Q: What does HSE give for neutral antisite gallium on the copper sublattice (GaCu) (next to 7 Cu, 4 Ga and 1 Ge) in Cu4GaGe in C2/m (relative to the pure elements, supercell of 24 atoms) (remark: doubtful: it includes the strain energy of another functional's geometry)?
A: The defect formation energy is 0.6 eV.

Q: What does HSE give for Mn3Fe4(1 1 0) in C2/m (11.4 Å slab) (remark: doubtful: it includes the strain energy of another functional's geometry)?
A: The surface energy is 2.1 J/m².

Task: estimate the GGA-PBEsol result for chlorine on the sulfur site (ClS) (site 3 of 4) in Cd5HgS4Te2 in P1 (substituted fraction x = 1/16).
Answer: calculated gap between filled and empty levels 0.000 eV

Task: estimate the HSE result for Mn3Ge in Pm-3n (remark: doubtful).
Answer: volume 16 Å³ per atom

Task: estimate the rVV10 result for a neutral sulfur interstitial (S_i) in Hf3TiS4Se4 in P-3m1 (supercell size: 36 atoms).
Answer: density of states within about 0.4 eV of the Fermi level 0.178 states/eV per atom

Q: What does GAM give for YHOS in P21/m?
A: The calculated widest gap near the Fermi level is 2.807 eV and the calculated gap between filled and empty levels is 2.807 eV.

Q: What does MACE-MPA-0 (machine-learned potential) give for a neutral vacancy on the molybdenum sublattice (VMo) (next to 5 Se and 1 Te) in a sheet of ZrMo2Se4Te2 (relative to the pure elements, supercell of 27 atoms)?
A: The defect formation energy is 2.9 eV.

Task: estimate the HSE result for NaGeP(11-20) in P63mc (10.9 Å slab).
Answer: mean distance to the nearest neighbour 2.534 Å, distance between the film's outermost nuclei 9.287 Å and shortest distance between two atoms 2.275 Å

Task: estimate the BEEF-vdW result for Co substituting for Rh (site 2 of 2) in BaRh2Si2 in P21/c (12.5% Co).
Answer: density of states within about 0.4 eV of the Fermi level 0.355 states/eV per atom

Q: What does revTPSS give for HgSbTeI(0 1 0) in Cm (6.4 Å slab)?
A: The ionization potential is 5.0 eV.

Q: What does MACE-MPA-0 (machine-learned potential) give for HfTaGe in I4/mmm?
A: The elastic constant C44 is 82.67 GPa and the Poisson's ratio (Hill average) is 0.335.

Q: What does r²SCAN give for CaSn2(11-20) in R-3m (4.4 Å slab)?
A: The density of states within about 0.2 eV of the Fermi level is 0.446 states/eV per atom.

Q: What does r²SCAN give for a (0001) slab of Ti6Al2O (thickness t ≈ 9 Å (ordered-cell indices))?
A: The work function is 4.5 eV.

Q: What does rVV10 give for an ultrathin sheet of Ni2Se3S in C2/m (1 monolayer)?
A: The energy of formation is -0.1 eV per atom.

Task: estimate the OFR2 result for Ba2HfMoO6 in Fm-3m.
Answer: density of states within about 0.4 eV of the Fermi level 0.460 states/eV per atom, spin polarisation near the Fermi level 18.57 % and largest spin moment on one atom 0.358 μB

Task: estimate the r2SCAN+SOC result for Ti2W2CN(1 0 0) in I-4m2 (8.4 Å slab) (remark: doubtful: it includes the strain energy of another functional's geometry).
Answer: surface energy 2.2 J/m²

Task: estimate the HSE result for NaLiTiCrSe4 in P2/m.
Answer: net moment 0.5 μB per atom

Task: estimate the r2SCAN+D3(BJ) result for zinc on the gallium site (ZnGa) in α-Ga2O3 in R-3c (substituted fraction x = 1/16).
Answer: calculated widest gap near the Fermi level 3.148 eV and calculated gap between filled and empty levels 0.000 eV
When undoped Ga2O3 (α, corundum, R-3c) is measured, the band gap is 5.1 eV.

Task: estimate the r²SCAN result for a neutral Co-on-Ni antisite in Rb2CoNi2S4 in Fmmm (36-atom cell).
Answer: mean outward shift of the defect site's first shell of neighbours 0.001 Å and largest shift of a host atom 0.034 Å

Task: estimate the MACE-MPA-0 (machine-learned potential) result for MgSc2GeO6 in R3.
Answer: bulk modulus 154 GPa

Task: estimate the GGA-PBEsol result for SrSn2Se3(0 1 0) in Pmc21 (11.0 Å slab).
Answer: ionization potential 4.4 eV

Task: estimate the HSE result for ZrPd4Al3 in R-3m.
Answer: density of states within about 0.2 eV of the Fermi level 0.476 states/eV per atom

Task: estimate the r²SCAN result for Ca3Zn2As4(0 1 0) in C2/m (6.2 Å slab).
Answer: surface energy 0.9 J/m²

Task: estimate the HSE result for SrCd2 in Imma.
Answer: volume 30 Å³ per atom
In experiments on it, the volume is 28.46 Å³/atom (diffraction).